[rVV10] hexagonal tungsten molybdenum telluride (W3MoTe8) (P-6m2, #187): volume = 27 Å³ per atom
[DFT (PBEsol)] tetragonal strontium hafnium indium carbide (Sr3Hf3In2C2) (P-4m2, #115): volume = 23 Å³ per atom
[PET-OMat-S+D3(BJ) (machine-learned potential)] rhombohedral lead titanium bromide (PbTiBr6) (R3, #146): volume = 32 Å³ per atom
[DFT (PBE)] orthorhombic CoFe intermetallic (Amm2, #38): volume = 11 Å³ per atom [expt.: CoFe (Pm-3m): volume = 11.66 Å³/atom (diffraction)]
[DFT (PBEsol)] tetragonal cadmium zinc oxide (CdZnO2) (P-4m2, #115), -0.5% (100) biaxial strain: volume = 14 Å³ per atom
[DFT (PBE)] Hf3Al3C5 (P63/mmc), +2% biaxial strain in the (10-10) plane: volume = 12 Å³ per atom
[DFT (PBEsol)] SrZrO3 (P4/mbm): volume = 14 Å³ per atom [expt.: SrZrO3 (Pnma): volume = 13.79 Å³/atom (diffraction)]
[SevenNet-l3i5 (machine-learned potential)] ScAlN2 (Cm): volume = 12 Å³ per atom
[r2SCAN meta-GGA] YLuTa2O8 (P2), -1.2% biaxial strain in the (010) plane: volume = 12 Å³ per atom
[PET-OMAD-S (machine-learned potential)] rhombohedral Hg4SnSeTe4 (R3m, #160): volume = 27 Å³ per atom
[DFT (PBE)] SnBiSbS4 (I-4m2), at 2 GPa: volume = 25 Å³ per atom
[DFT (PBE)] cubic RbTl2Bi intermetallic (Fm-3m, #225), -0.8% (001) biaxial strain: volume = 35 Å³ per atom
[PET-MAD-S 1.6+D3(BJ) (machine-learned potential)] SnSi6C7 (R3m), -2.25% uniaxial strain along [0001]: volume = 11 Å³ per atom
[DFT (PBE)] Na2AgCuO4 (Amm2): volume = 15 Å³ per atom
[DFT (PBE)] 4H-ZnS (P63mc), started as P63mc: volume = 20 Å³ per atom [expt.: volume = 19.81 Å³/atom (4-layer polytype, diffraction)]
[r2SCAN meta-GGA] orthorhombic titanium vanadium phosphide (TiVP2) (Imm2, #44): volume = 14 Å³ per atom
[DFT (PBE)] fluorite-type nickel disilicide: volume = 13 Å³ per atom [expt.: volume = 13.17 Å³/atom (diffraction)]
[DFT-LDA] tetragonal tungsten molybdenum oxide (W3MoO12) (P4/mmm, #123): volume = 14 Å³ per atom
[DFT (PBEsol)] rhombohedral CoPd intermetallic (R-3m, #166), under uniaxial strain of -1% in the [0001] direction: volume = 13 Å³ per atom
[GFN1-xTB (tight binding)] orthorhombic In7P6As (Imm2, #44), under uniaxial strain of -1.5% in the [001] direction: volume = 27 Å³ per atom
[rev-vdW-DF2] monoclinic tin rhenium sulfide (SnReS4) (P2/m, #10): volume = 20 Å³ per atom
[DFT (PBEsol)] hexagonal Ti3Pb intermetallic (P63/mmc, #194): volume = 18 Å³ per atom
[DFT (PBE)] Li2TaNbO6 (R-3), at 9 GPa: volume = 10 Å³ per atom
[PBE+D3(BJ)] trigonal InGa3Se3S (P3m1, #156): volume = 25 Å³ per atom
[DFT (PBEsol)] rhombohedral lithium bismuth selenide (LiBiSe3) (R-3c, #167): volume = 25 Å³ per atom
[PBEsol+D3(BJ)] zinc-blende silver bromide, +0.5% (001) biaxial strain: volume = 28 Å³ per atom [expt.: unstrained AgBr (Fm-3m): volume = 24.07 Å³/atom (diffraction)]
[GFN1-xTB (tight binding)] hexagonal WMoS2Se2 (P-6m2, #187) (remark: doubtful: it relaxed to a cell whose proportions differ from the given one's by over 8%): volume = 18 Å³ per atom
[r2SCAN meta-GGA] cubic YPb3 intermetallic (Pm-3m, #221): volume = 29 Å³ per atom [expt.: volume = 27.89 Å³/atom (diffraction)]
[DFT-LDA] rhombohedral Ge3Si3N8 (R3, #146), -0.8% (0001) biaxial strain: volume = 10 Å³ per atom
[SevenNet-l3i5 (machine-learned potential)] trigonal cesium iridium platinum fluoride (Cs4IrPtF12) (P-3m1, #164): volume = 20 Å³ per atom
[DFT (PBE)] Li8SiGeO8 (Amm2), -0.5% uniaxial strain along [010]: volume = 10 Å³ per atom
[PET-OMat-S (machine-learned potential)] hexagonal cobalt(II) selenide (P63/mmc, #194), at a pressure of 4 GPa: volume = 14 Å³ per atom [expt.: CoSe (P63/mmc) at ambient pressure: volume = 15.12 Å³/atom (diffraction)]